Calculated properties

GGA-PBE predicts that a (110)-oriented ordered Ge0.25Si0.75 surface (Cmcm) (12.7-Å-thick slab passivated with hydrogen) has an electron affinity of 3.7 eV. PBE0@PBE gives a (001)-oriented TlCl surface (Fm-3m) (t_film = 9.8 Å) an electron affinity of 2.2 eV. r²SCAN+D3(BJ) gives a sheet of ordered Al0.5In0.25Ga0.25Se (remark: doubtful) an electron affinity of 3.9 eV. GGA-PBEsol gives the (11-20) surface of BeZn2S3 (P3m1) (5.5 Å film) an electron affinity of 3.9 eV. Experimentally, CdTe (F-43m) has an electron affinity of 4.28 eV. GGA-PBE gives a (110)-oriented cubic CdTe surface (t_film = 11.4 Å) an electron affinity of 3.9 eV. GGA-PBE gives a (10-10) film of MgTe (about 12 Å thick) an electron affinity of 3.4 eV. r²SCAN+D3(BJ) gives a sheet of ordered SnS1.5Se0.5 (Cm) (2-layer slab) (remark: doubtful) an electron affinity of 5.1 eV. GGA-PBE predicts that the (11-20) surface of HgCd2S2Se (P3m1) (8.5 Å film) has an electron affinity of 4.6 eV. Experimentally, CdF2 (fluorite, Fm-3m) has an electron affinity of 4 eV (single crystal, photoemission yield). HSE06@PBE predicts that the (111) surface of fluorite CdF2 (Fm-3m) (15.8 Å film) has an electron affinity of 4.9 eV. PBE+D3(BJ) gives a (11-20)-oriented ordered AlP0.5As0.5 surface (R3m) (t_film = 9.9 Å) an electron affinity of 4.6 eV. PBE+D3(BJ) gives a (11-20)-oriented SiPb surface (P6_3mc) (t_film = 4.4 Å) an electron affinity of 4.2 eV. LDA gives a sheet of 2H-WSSe (P6_3mc) (1-layer slab) (remark: doubtful) an electron affinity of 3.6 eV. GGA-PBEsol gives a (11-20)-oriented InAlO3 surface (R3m) (t_film = 6.5 Å) an electron affinity of 4.9 eV. LDA gives a (11-20)-oriented Y2ScAlO6 surface (P-6m2) (t_film = 3.5 Å) an electron affinity of 2.7 eV. r²SCAN gives a (010)-oriented ordered Mg0.25Zn0.75O surface (Cm) (t_film = 8.1 Å) an electron affinity of 3.9 eV. PBE0@PBE predicts that a sheet of ZrMo2O8 (P-3m1) (1 layer) has an electron affinity of 4.6 eV. r²SCAN gives a (100)-oriented ordered Ge0.5Si0.5O2 surface (Cmmm) (t_film = 9.2 Å) an electron affinity of 4.7 eV. In the lab, In2O3 (Ia-3) shows an electron affinity of 4.5 eV. GGA-PBE predicts that a (0001)-oriented corundum-type In2O3 surface (t_film = 4.9 Å) has an electron affinity of 4.4 eV. r²SCAN predicts that the (11-20) surface of GaAlN2 (R3m) (6.3 Å film) has an electron affinity of 3.5 eV. PBE+D3 gives the (100) surface of In4AlP5 (Imm2) (8.3 Å film) an electron affinity of 3.8 eV. GGA-PBE gives the (11-20) surface of CaCN2 (R-3m) (3.7 Å film) an electron affinity of 2.0 eV. HSE03 predicts that a sheet of InSbSeTe2 (R3m) (1-layer slab) (remark: doubtful) has an electron affinity of 4.1 eV. LDA predicts that a (010)-oriented α-HGaO2 surface (t_film = 6.0 Å) has an electron affinity of 4.8 eV. r²SCAN+D3(BJ) predicts that a (11-20)-oriented ordered Cd0.5Zn0.5Te surface (P3m1) (t_film = 11.0 Å) has an electron affinity of 3.5 eV. r²SCAN+D3(BJ) gives a sheet of YSbI6 (R3) (1-layer slab) an electron affinity of 3.5 eV. r²SCAN predicts that a (110)-oriented ordered Sn0.5Si0.5O2 surface (C222_1) (t_film = 15.4 Å) has an electron affinity of 5.4 eV. r²SCAN+rVV10 gives a (010)-oriented ordered In0.75Al0.25P surface (Cm) (t_film = 6.2 Å) an electron affinity of 4.7 eV. GGA-PBEsol gives a (010)-oriented ordered Sn0.5Ge0.5Se0.5Te0.5 surface (Cm) (t_film = 8.4 Å) an electron affinity of 4.0 eV. PBE0@PBE gives the (111) surface of Cs2SnI6 (Fm-3m) (7.0 Å film) an electron affinity of 4.7 eV. HSE06@PBE gives the (111) surface of antifluorite K2PtCl6 (Fm-3m) (5.8 Å film) an electron affinity of 4.3 eV. PBE+SOC gives a sheet of MoSeTe (P-3m1) (1 layer) (remark: doubtful) an electron affinity of 3.5 eV. vdW-DF2 gives a sheet of ZrGeTe4 (Cmc2_1) (1-layer slab) an electron affinity of 4.2 eV.